Calculated properties

We ran r²SCAN+rVV10 on hexagonal As3 Cu1 K3 Zn2 (P-62m) and found that its ΔHf is -0.48 eV atom⁻¹.
When thortveitite-type Zn2V2O7 is calculated with r2SCAN, the average volume per atom is 12.1 Å^3/atom. Experimentally, it has a volume of 12.71 Å³/atom (diffraction).
When TiTaC2 (R-3m) is calculated with r2SCAN, the shear modulus G is 223 GPa and the Young's modulus is 536 GPa.
We ran r2SCAN on monoclinic Al2 Li3 O12 P3 (C2) and found that its ΔHf is -2.69 eV atom⁻¹.